Cd6HgS3Se4 [R3m, rhombohedral] was studied in GGA-PBEsol (remark: doubtful), where its density of states within about 0.4 eV of the Fermi energy equals 0.310 states/eV per atom.
GaB2NAs2 [P3m1, trigonal] was studied in RPA@r²SCAN, where its E_f equals -0.3 eV/atom.
Within PBEsol+SOC, Al5InP2As4 [P3m1, trigonal] is found to have an electron effective mass m* of 0.34 m_e.
Within GGA-PBEsol, C15 W2Hf is found to have a compression modulus of 236 GPa.
Within r²SCAN, BiTaLi2O6 [R3, rhombohedral] is found to have an electron effective mass m* of 0.71 m_e.
Within r²SCAN, ScBaGeF [P4/nmm, tetragonal] (remark: doubtful) is found to have a c lattice constant of 9.282 angstrom.
AgCu [Pmma, orthorhombic] was studied in r²SCAN-L, where its volume per atom equals 15 A^3/atom.
Within GGA-PBEsol, tetragonal RuSrO3 [I4/mcm, tetragonal] (external pressure of 1.5 GPa) is found to have a density of states within about 0.2 eV of the Fermi energy of 0.541 states/eV per atom, an electron spin polarization in an energy window around E_F of -20.19 % and a largest local spin magnetic moment μ_spin of 0.845 μ_B. Experiment gives RuSrO3 (Pnma) at ambient pressure an ordered moment of 1.4 μB (for Ru, neutron powder diffraction).
SrCd2As2 [P-3m1] (+1.6% uniaxial strain along [0001], other dimensions held) was studied in SevenNet-0 (machine-learned potential), where its wavenumber of the lowest-lying optical phonon at the Brillouin zone centre (negative if imaginary) equals 50.83 cm-1.
Within DFT-LDA, Mo3NbTiTa [P21/m, monoclinic] is found to have a density of states within about 0.4 eV of the Fermi energy of 0.970 states/eV per atom.
Within GGA-PBEsol, Ni2Ru2CoRh [Cm, monoclinic] (external pressure of 16 GPa) is found to have a first-shell Rh bond distance (max.) of 2.600 angstrom and a ΔV/V of -5.042 %.
Tl2PBi [I-42d] was studied in PET-OMAD-S (machine-learned potential), where its E_f equals 0.2 eV/atom.
VSiC2 [R3m, rhombohedral] was studied in PET-OMat-S (machine-learned potential), where its volume per atom equals 11 A^3/atom.
Within PBEsol+DMFT, Ni4CoMn [Pmmm, orthorhombic] is found to have a calculated band gap E_g of 0.0 eV.
Ta4HfCN4 [R3m, rhombohedral] was studied in MACE-MPA-0 (machine-learned potential) (remark: without LO-TO splitting), where its highest optical phonon frequency at Γ equals 590 cm-1.
Within r²SCAN, IrPtGeSi [Pm, monoclinic] (biaxially strained by -1.5% in the (010) plane) is found to have a density of states within about 0.2 eV of the Fermi energy of 0.138 states/eV per atom, a total energy per atom referenced to zero strain of 7.759 meV/atom and a mean in-plane stress σ_∥ (positive = tensile) of -5.464 GPa.
NbAs2 [C2/m, monoclinic] was studied in PBE0 (remark: doubtful), where its calculated band gap E_g equals 0.5 eV. Measurements on NbAs2 (C2/m) find a band gap of 0 eV (a metal, no gap).
LaFeC2 [Cc] (on the lattice of CeFeC2) was studied in DFT-LDA, where its magnetic moment per atom equals 0.0 μB/atom.
MnMgSi [P4/nmm, tetragonal] was studied in GGA-PBEsol, where its wavenumber of the lowest-lying optical phonon at the Brillouin zone centre (negative if imaginary) equals 179.9 cm-1.
Within DFT-LDA, Mo2HfSe8 [P-3m1, trigonal] (remark: doubtful: the gap is so narrow that the bands may be inverted) is found to have a hole eff. mass (directional harmonic avg.) of 0.457 m_e.
Within GGA-PBEsol, K3GaH2F4 [C2/m] is found to have an electron effective mass m* of 1.17 m_e.
Within SevenNet-l3i5 (machine-learned potential), ReUB3 [P63/mmc, hexagonal] (biaxially strained by +2.4% in the (0001) plane) is found to have a total energy per atom referenced to zero strain of 21.82 meV/atom and a mean in-plane stress σ_∥ (positive = tensile) of 12.60 GPa.
FeOBr [P2/c, monoclinic] was studied in rVV10, where its cell length a equals 3.519 angstrom, its length of lattice vector b equals 8.297 angstrom, its c lattice constant equals 5.050 angstrom, its volumetric mass density equals 4.684 g/cm^3, its mean nearest-neighbor separation equals 2.128 angstrom and its conventional unit cell angle β equals 133.1 deg.
SnLiNO [Pmmn, orthorhombic] was studied in GGA-PBEsol, where its θ_D from the mean sound velocity equals 526.9 K.